DFT results

At the r2SCANh level, a Cu atom occupying a Si lattice site (site 1 of 2) in SiO₂ [C2/c, monoclinic] (substitution level 1/12) shows a theoretical largest energy gap near the Fermi level of 4.917 eV, a theoretical occupied-unoccupied gap of 1.724 eV, a M_tot per cell of 3 μ_B and a max. atomic spin moment ms of 1.176 μ_B. When undoped SiO2 (amorphous, fused silica) is measured, the band gap is 9.0 eV (298 K).
According to r2SCAN meta-GGA, the (112̄0) VMoC surface [P3m1, trigonal] (4.4 Å thick) has an electronic density of states near the Fermi level (within about 0.2 eV) of 0.863 states/eV per atom.
At the r2SCAN meta-GGA level, an Al atom occupying a Ge lattice site in kesterite-type Cu₂ZnGeTe₄ (substitution level 1/5) shows an a of 6.017 Å, a lattice constant c of 11.98 Å, a mean distance between the dopant and its 4 nearest neighbours of 2.633 Å and a per-atom volume change ΔV/V0 of -0.328 %.
At the DFT-LDA level, a Si atom occupying a Bi lattice site (site 2 of 2) in SrPdBi₂O₆ [R3, rhombohedral] (substitution level 1/8) (remark: doubtful: the moment doesn't fit the electron count, so bands are partly filled on this k-mesh) shows a theoretical largest energy gap near the Fermi level of 0.584 eV and a theoretical occupied-unoccupied gap of 0.025 eV.
According to BEEF-vdW, a neutral Cu vacancy in Ac2CoCuO6 [C2/m] (40-atom cell) (remark: doubtful) has a M_tot per cell of 6.074 μ_B.
At the DFT-LDA level, a Cd atom occupying an Al lattice site in ordered In₀.₆Al₀.₄P [C2/m, monoclinic] (substitution level 1/6) shows an electronic density of states near the Fermi level (within about 0.4 eV) of 0.463 states/eV per atom.
At the vdW-DF level, IrNi₅ [Cm, monoclinic] shows a net spin moment of 0.6 μB per atom.
According to DFT-LDA, Hf2NiSi2 [P4/mbm] (remark: doubtful: it includes the strain energy of another functional's geometry) has a formation energy of -0.8 eV atom⁻¹.
At the HSE06 hybrid DFT level, a neutral Cl interstitial in Cs2RbAlCl6 [Fm-3m] (30-atom cell) shows a maximum host-atom displacement of 0.810 Å.
According to r2SCAN meta-GGA, VB₃ [C2/m, monoclinic] has a K0 of 275 GPa.
At the r2SCAN+SOC level, the (112̄0) HfZr₂MoC₄ surface [R3m, rhombohedral] (8.1 Å thick) shows a workfunction of 3.4 eV.
At the HSE06 hybrid DFT level, a neutral N vacancy in Ta2NbV3N6 [P-6] (36-atom cell) shows an electronic density of states near the Fermi level (within about 0.4 eV) of 0.216 states/eV per atom.
At the r2SCAN meta-GGA level, the (111) Sc₆Si₂C surface [Fm3̄m, cubic] (20.0 Å thick) shows a workfunction of 3.7 eV.
According to DFT (PBEsol), a neutral La monovacancy in MgLaPtGe₂ [I4̄m2, tetragonal] (25-site supercell) has an electronic density of states near the Fermi level (within about 0.4 eV) of 0.323 states/eV per atom.
At the HSE06 hybrid DFT level, the (10-10) surface of Sr2CdO3 [P-3m1] (15.4 Å film) (remark: doubtful: the cells may differ in a second way, such as a distortion that only some of them made, so their differences needn't come from the stated change) shows a theoretical band gap Eg of 2.5 eV.
At the r2SCAN meta-GGA level, the (110) surface of Ag2CuIn4 [C2/m] (4.1 Å film) shows an avg. NN distance rNN of 2.679 Å, a separation of the film's two opposite outermost atomic planes of 3.077 Å and a shortest interatomic distance d_min of 2.632 Å.
At the HSE06 hybrid DFT level, the (112̄0) SrAu₂AgZn₂ surface [P3̄m1, trigonal] (6.7 Å thick) (remark: doubtful: it includes the strain energy of another functional's geometry) shows a surface energy of 0.8 J/m^2.
According to HSE06+D3(BJ), an Ir atom occupying a Se lattice site in beta-InSe (substitution level 1/16) has a theoretical largest energy gap near the Fermi level of 0.739 eV, a theoretical occupied-unoccupied gap of 0.040 eV and a max. atomic spin moment ms of 0.197 μ_B. Measurements on undoped InSe (P63/mmc) find a band gap of 1.34 eV (single crystal, 17 K, optical absorption edge).
According to r2SCAN meta-GGA, a Ru atom occupying a Ta lattice site (site 1 of 2) in 6R-TaSe₂ [R3m, rhombohedral] (substitution level 1/8) (remark: doubtful: the cells may differ in a second way, such as a distortion that only some of them made, so their differences needn't come from the stated change) has an electronic density of states near the Fermi level (within about 0.4 eV) of 0.404 states/eV per atom.
At the HSE06 hybrid DFT level, AgZnGa [P3m1, trigonal] shows a mean atomic volume of 17 Å³/atom.
At the HISS level, the (112̄0) MgPbSSe surface [P6̄m2, hexagonal] (6.0 Å thick) (remark: doubtful: it includes the strain energy of another functional's geometry) shows a surface energy of 0.5 J/m^2.
At the r2SCAN meta-GGA level, a neutral K monovacancy in KTe₃O₆F [R3̄, rhombohedral] (44-site supercell) (remark: doubtful: the moment doesn't fit the electron count, so bands are partly filled on this k-mesh) shows a M_tot per cell of 0.557 μ_B and a max. atomic spin moment ms of 0.018 μ_B.
According to r2SCAN meta-GGA, LaTaN₂O [P2₁/m, monoclinic] has a formation energy of -2.2 eV atom⁻¹.
At the HISS level, the (110) Y₃NbRu₄ surface [P4/mmm, tetragonal] (6.9 Å thick) (remark: doubtful: it includes the strain energy of another functional's geometry) shows a surface energy of 2.1 J/m^2.